Calculated properties

ScP3O9 (Cc) was studied in r2SCAN meta-GGA, where its mean Bader atomic volume of scandium equals 8.4 Å³, its mean Bader atomic volume of phosphorus equals 2.8 Å³ and its mean Bader atomic volume of oxygen equals 16.9 Å³.

Within r2SCAN meta-GGA, cementite-type tricobalt carbide is found to have a G-modulus of 70.0 GPa, a Young modulus of 192 GPa, a Poisson ratio of 0.37, a crystallographic density Dx of 8.69 g/cm^3, a bulk modulus −V(∂P/∂V) of 247 GPa and an A^U of 6.2. Experimentally, it has a density of 8.07 g/cm³ (X-ray density) and a bulk modulus of 237 GPa (synchrotron XRD in a diamond anvil cell).